crystal	space group	system	method	remark	result	experiment
W2MgO6	P-31m	-	WC	doubtful: it includes the strain energy of another functional's geometry	formation energy -2.2 eV per atom	-
InLi2ICl2	I-42m	-	PET-MAD-S 1.6 (machine-learned potential)	-	elastic constant C11 19.06 GPa; elastic constant C12 24.04 GPa; elastic constant C13 16.73 GPa; elastic constant C33 27.61 GPa; elastic constant C44 -3.62 GPa	-
TaRh3	P63/mmc	-	r²SCAN	-	crystallographic density Dx 14.09 g/cm^3; mean NN distance 2.710 Å; lattice constant a 5.497 Å; cell parameter along the c axis 4.410 Å; mean Ta-site bond distance (CN = 12) 2.739 Å	-
C2H8FN4O4P	Cc	uniaxially strained by -2.4% along [001]	rVV10	-	average volume per atom 9 Å^3/atom	unstrained C2H8FN4O4P (Cc): volume = 9.40 Å³/atom (120 K, diffraction)
MnCa2I6	R-3	-	rev-vdW-DF2	-	incompressibility 15 GPa	-
BaSb3	P2_1/c	-2.4% biaxial strain parallel to (001)	PBEsol	-	E_strained − E_unstrained 6.049 meV atom⁻¹; average in-plane stress (σxx + σyy)/2 (tensile > 0) -1.136 GPa	-
PtInSi	Pnma	-	r²SCAN	-	near-Fermi-level density of states (DOS, window half-width ≈ 0.4 eV) 0.287 states/eV per atom	-
Ta5Co4Mo	P4/mmm	-	PET-OMat-S (machine-learned potential)	-	lowest zone-centre optic mode frequency (negative when imaginary) 47.43 cm^-1	-
MoHfZr4N6	C2/m	-	PBEsol	-	average volume per atom 13 Å^3/atom	-
LaPdPb2	Cmcm	-	PBEsol	-	average volume per atom 27 Å^3/atom	-
HfCdF6	P4/mmm	-2.25% biaxial strain parallel to (001)	r²SCAN	-	index of refraction at 193 nm 1.655; extinction coefficient κ (λ = 193 nm) 0.152	-
alpha-Zn3P2	-	-	r²SCAN	-	hole effective mass (harmonic mean over directions) 0.238 mₑ	-
Zn2Hg2CdS5	R3m	-	LAK	doubtful: it includes the strain energy of another functional's geometry	formation energy -0.6 eV per atom	-
PbTl2HgBr4	C2/m	-	HSE06	-	calculated Eg (direct) 2.930 eV; hole effective mass (harmonic mean over directions) 0.495 mₑ	-
Al3B2P5	I-4m2	-	HSE06	-	calculated VBM–CBM gap 1.3 eV	-
Pt3RhSr2Si4	P-4m2	-	PET-OMat-S (machine-learned potential)	-	elastic constant C44 62.42 GPa; isotropic Poisson ratio (VRH) 0.345; aggregate compressional wave velocity VP 4.339 km/s; polycrystalline transverse sound velocity 2.108 km/s; θD from the mean sound velocity 267.3 K	-